Calculated properties

Within hybrid DFT (HSE06), tetragonal SnCdO2 (#99) is found to have a theoretical band gap of 1.2 eV.
monoclinic BiSbSTe2 (#6) (under biaxial strain of +0.75% in the (001) plane) was studied in DFT (PBEsol), where its energy relative to the unstrained cell equals 0.677 meV/atom and its mean in-plane stress, positive in tension equals 0.476 GPa.
2H-gallium antimonide was studied in RPBE, where its volume equals 31 Å³/atom.
Within DFT (PBE), orthorhombic Sn2ZrTiO6 (#25) is found to have an energy of formation of -2.3 eV/atom.
tetragonal antimony trioxide (Sb2O3) (#132) was studied in PET-MAD-S 1.6 (machine-learned potential), where its volume equals 15 Å³/atom. When Sb2O3 (Fd-3m) is measured, the volume is 17.34 Å³/atom (diffraction).
Within DFT (PBE), rhombohedral magnesium silicon nitride (MgSiN2) (#160) (under biaxial strain of -1.5% in the (0001) plane) is found to have a strain normal to the (0001) plane of 0.493 %.
wurtzite AlN (P63mc) (-0.5% uniaxial strain along [1-100]) was studied in DFT (PBEsol), where its static permittivity equals 9. In experiments on unstrained AlN (wurtzite, P63mc), the static permittivity is 9 (at 1 MHz).
rhombohedral In2GaAlO6 (#146) was studied in MACE-MPA-0+D3(BJ) (machine-learned potential), where its volume equals 11 Å³/atom.
Within PBE+D3, In2O3 (R-3) is found to have an energy relative to the R-3c structure of 69.63 meV/atom.
hexagonal WPb2 (#180) (under 1 GPa) was studied in EAM (force field), where its volume equals 26 Å³/atom.
Within DFT (r2SCAN), hexagonal ZrTiInC (#187) is found to have a density of states within about 0.2 eV of the Fermi level of 0.277 states/eV per atom.
Within DFT (LDA), orthorhombic CaCo2O4 (#59) (remark: doubtful) is found to have a hole mass (harmonic mean over directions) of 5.245 m_e.
antiperovskite Cu3PdN was studied in DFT (PBE), where its volume equals 12 Å³/atom.
Within PBE+D3(BJ), hexagonal ReNbMo2S8 (#187) is found to have a density of 5.742 g/cm³, a mean distance to the nearest neighbour of 2.412 Å, a lattice constant a of 3.201 Å, a lattice constant c of 23.71 Å and a mean distance from the Nb site to its 6 nearest neighbours of 2.443 Å.
B3 aluminum antimonide (under 4.5 GPa) was studied in DFT (r2SCAN), where its volume equals 27 Å³/atom. Experiment gives AlSb (F-43m) at ambient pressure a volume of 28.86 Å³/atom (diffraction).
hexagonal Zr4Al3C6 (#194) was studied in DFT (r2SCAN), where its lattice constant a equals 3.348 Å, its lattice constant c equals 33.04 Å, its density equals 5.363 g/cm³, its mean distance to the nearest neighbour equals 2.169 Å, its shortest distance from C to its first shell of neighbours equals 1.933 Å and its longest distance from C to its first shell of neighbours equals 2.401 Å.
rhombohedral Hg2TeS (#166) was studied in DFT (PBEsol), where its energy of formation equals 0.0 eV/atom.
cubic strontium plumbate (SrPbO3) (#221) was studied in SevenNet-0 (machine-learned potential), where its energy of formation equals -1.6 eV/atom. Experimentally, SrPbO3 (Pnma) has a formation enthalpy of -949.4 kJ/mol, or -1.968 eV/atom (powder, 298.15 K, isoperibol solution calorimetry in 6M HCl).
Within GFN1-xTB (tight binding), hexagonal WMoS2Se2 (#187) is found to have a lowest optical phonon at the zone centre (negative if imaginary) of 20.19 cm⁻¹.
hexagonal boron nitride (under biaxial strain of -1.5% in the (0001) plane) was studied in DFT (LDA), where its energy relative to the unstrained cell equals 14.71 meV/atom and its mean in-plane stress, positive in tension equals -18.36 GPa.
titanium dioxide-B was studied in DFT (LDA), where its volume equals 12 Å³/atom. Measurements on TiO2 (P42/mnm) find a volume of 10.39 Å³/atom (diffraction).
tetragonal titanium orthosilicate (TiSiO4) (#109) (under 4.5 GPa) was studied in DFT (PBE), where its lattice constant a equals 6.196 Å, its lattice constant c equals 5.735 Å, its density equals 4.223 g/cm³, its mean distance to the nearest neighbour equals 1.795 Å, its shortest distance from O to its first shell of neighbours equals 1.747 Å and its longest distance from O to its first shell of neighbours equals 1.976 Å.
orthorhombic hafnium silicate (HfSiO4) (#65) was studied in r2SCAN+D3(BJ)-ATM, where its volume equals 10 Å³/atom. Measurements on HfSiO4 (I41/amd) find a volume of 10.73 Å³/atom (diffraction).
Ti (Fm-3m) was studied in optB88-vdW, where its density of states within about 0.2 eV of the Fermi level equals 1.710 states/eV per atom, its mean Fermi velocity equals 3.501 10⁵ m/s, its shear modulus (Hill average) equals 35.88 GPa, its Young's modulus (Hill average) equals 97.27 GPa, its energy relative to the hcp structure equals 58.22 meV/atom and its Poisson's ratio (Hill average) equals 0.355. As measured, Ti (P63/mmc) has a shear modulus of 43.8 GPa (293 K) and a Poisson's ratio of 0.32 (298 K). As measured, Ti (hcp, P63/mmc) has a Young's modulus of 116 GPa.
orthorhombic TaW5 (#65) (under 3 GPa) was studied in DFT (PBEsol), where its lattice constant a equals 3.161 Å, its lattice constant b equals 4.482 Å, its lattice constant c equals 13.41 Å, its density equals 19.24 g/cm³, its mean distance to the nearest neighbour equals 2.718 Å and its mean distance from the Ta site to its 8 nearest neighbours equals 2.762 Å.
Within HSE06@PBE, a sheet of W2MoS3Se3 (+2.4% uniaxial strain in its plane, at right angles to a shortest lattice vector) is found to have a theoretical band gap of 2.2 eV.
Within DFT (LDA), orthorhombic Mo2RhPt (#25) (under biaxial strain of +1.6% in the (100) plane) (remark: doubtful) is found to have a mean Fermi velocity of 4.116 10⁵ m/s.
Within MACE-MPA-0 (machine-learned potential), SnGe3Si8 (P3m1) is found to have a volume of 22 Å³/atom.
Within DFT (r2SCAN), delafossite AgTaN2 (R-3m) (+1% biaxial strain in the (0001) plane) is found to have a volume of 14 Å³/atom.
An atomically thin sheet of MoReS4 was studied in DFT (LDA), where its lattice constant a equals 3.061 Å, its lattice constant b equals 5.411 Å, its mean distance to the nearest neighbour equals 2.366 Å, its height between the outermost atoms equals 3.289 Å, its shortest distance from Re to its first shell of neighbours equals 2.350 Å and its longest distance from Re to its first shell of neighbours equals 2.381 Å.
Within DFT (PBEsol), an atomically thin sheet of Mo3S5Se (remark: doubtful) is found to have an ionization energy of 5.7 eV.
ZrHfSiGe (Pmmm) was studied in DFT (PBEsol), where its energy of formation equals -0.6 eV/atom.